DFT results

HSE06 run on Rh2NiInB (P4/mmm), neutral In vacancy, 30-atom cell, from the pure elements (remark: doubtful: it includes the strain energy of another functional's geometry) finished: formation energy E_f = 4.71 eV
PBEsol run on HfTaPt2Si2 (Pmn21) finished: enthalpy of formation = -0.96 eV per atom
PBEsol+D3(BJ) run on GaAs(100) surface (P42/mnm), film thickness 17.3 Å (remark: doubtful: it includes the strain energy of another functional's geometry) finished: γ_surf = 0.68 J/m²; vs experiment: GaAs (zinc-blende, F-43m): surface energy 0.86 J/m² ((110) face)
HSE12s run on NbRuNiAl (I-4m2), neutral antisite Ru on the Nb sublattice, cell size N_atoms = 32 finished: average DOS within approximately ±0.4 eV of the Fermi level = 0.254 states/eV per atom
HSE06 run on ordered InAs0.5Sb0.5(110) surface (Pmc21), film thickness 3.9 Å (remark: doubtful: it includes the strain energy of another functional's geometry) finished: γ_surf = 0.34 J/m²
r2SCAN run on ordered In0.6Al0.4As (I-4m2), neutral missing As atom (next to 2 Al and 2 In), cell size N_atoms = 30 finished: average outward breathing displacement of the defect's nearest neighbours = -0.207 angstrom, largest host-atom relaxation distance = 0.556 angstrom
r2SCAN+rVV10 run on HfTiTa2Se8 (P-1) finished: density ρ = 7.371 g/cc, average nearest-neighbour interatomic distance = 2.590 angstrom, lattice parameter a = 7.130 angstrom, length of lattice vector b = 7.150 angstrom, cell length c = 7.166 angstrom, average distance between Ti and its 6 nearest neighbours = 2.579 angstrom
PBEsol run on CuSO4, sheet finished: electron affinity = 6.71 eV
PBEsol run on MnPt2Al4 (R-3m) finished: average DOS within approximately ±0.2 eV of the Fermi level = 0.677 states/eV per atom, spin polarization near E_F = -75.43 %, maximum local spin moment = 1.967 μB
HSE06 run on L12 VPd3, Cd-for-Pd substitution, on 1 of 24 sublattice sites (remark: not the ground state; doubtful) finished: net spin magnetization integrated over the cell = 15.38 μB
LDA run on FeCo6P4 (P-6m2) (remark: not the ground state) finished: average DOS within approximately ±0.4 eV of the Fermi level = 0.881 states/eV per atom, spin polarization near E_F = -40.37 %, maximum local spin moment = 2.637 μB
HSE06 run on tetragonal spinel CuRh2O4 finished: average DOS within approximately ±0.4 eV of the Fermi level = 0.036 states/eV per atom, spin polarization near E_F = -46.27 %, maximum local spin moment = 0.741 μB; vs experiment: ordered moment 0.56 μB (tetragonally distorted spinel, powder, for Cu, 4 K, neutron scattering)